Calculated properties

NiAs-type MgS (P63/mmc) | WC | V/N: 17.9 Å³/atom; vs observed: MgS (Fm-3m): volume = 17.61 Å³/atom (diffraction)